CaCdOTe [P6$_3$mc, No. 186]; AM05 (remark: doubtful); ⟨ε$_∞$⟩: 7.230; long-wavelength index of refraction (isotropic average): 2.689
CaClBr [P2$_1$/m, No. 11]; r²SCAN; ⟨ε$_∞$⟩: 3.031; long-wavelength index of refraction (isotropic average): 1.741
BiGaF$_6$ [R$\bar{3}$, No. 148], using the BiInF$_6$ cell parameters; PBEsol (remark: doubtful: a control may not isolate what it is meant to, or may not be quite as described); ⟨ε$_∞$⟩: 2.447
CaGeF$_6$ [R$\bar{3}$, No. 148]; PBEsol; ⟨ε$_∞$⟩: 2.009; long-wavelength index of refraction (isotropic average): 1.417; birefringence n$_∥$ − n$_⊥$ relative to the optic axis: 0.005
argutite (germania); AM05; ⟨ε$_∞$⟩: 4.233; long-wavelength index of refraction (isotropic average): 2.057; birefringence n$_∥$ − n$_⊥$ relative to the optic axis: 0.069; vs experiment: electronic permittivity = 4.4 (along c), refractive index = 2.05 (tetragonal, rutile); GeO2 (hexagonal, P3121): size of the birefringence = 0.04
anatase TiO2 [I41/amd]; PBEsol; ⟨ε$_∞$⟩: 6.662; long-wavelength index of refraction (isotropic average): 2.581; birefringence n$_∥$ − n$_⊥$ relative to the optic axis: -0.112; vs experiment: electronic permittivity = 6.25 (anatase, single crystal, from square of refractive index), refractive index = 2.55 (anatase, visible), size of the birefringence = 0.073 (anatase, at 589 nm, uniaxial negative)
Na$_2$TeSOF$_4$ [Cm, No. 8]; r2SCAN+D4; ⟨ε$_∞$⟩: 2.488; long-wavelength index of refraction (isotropic average): 1.577
YInNb2O8 [P2]; PBEsol; ⟨ε$_∞$⟩: 5.121; long-wavelength index of refraction (isotropic average): 2.263
Ca4Si2Se7S [Pm]; PBEsol; ⟨ε$_∞$⟩: 6.300; long-wavelength index of refraction (isotropic average): 2.510
Al2GeSe [I-42d], +1% biaxial strain in the (001) plane; EV93; ⟨ε$_∞$⟩: 9.620; long-wavelength index of refraction (isotropic average): 3.102
CaBi$_2$SnO$_6$ [R3, No. 146], -0.5% uniaxial deformation along [11$\bar{2}$0]; r2SCAN+D3(BJ)-ATM; ⟨ε$_∞$⟩: 5.037; long-wavelength index of refraction (isotropic average): 2.244
lanthanum lutetium oxide [Pmn2$_1$, No. 31]; r²SCAN; ⟨ε$_∞$⟩: 4.634; long-wavelength index of refraction (isotropic average): 2.153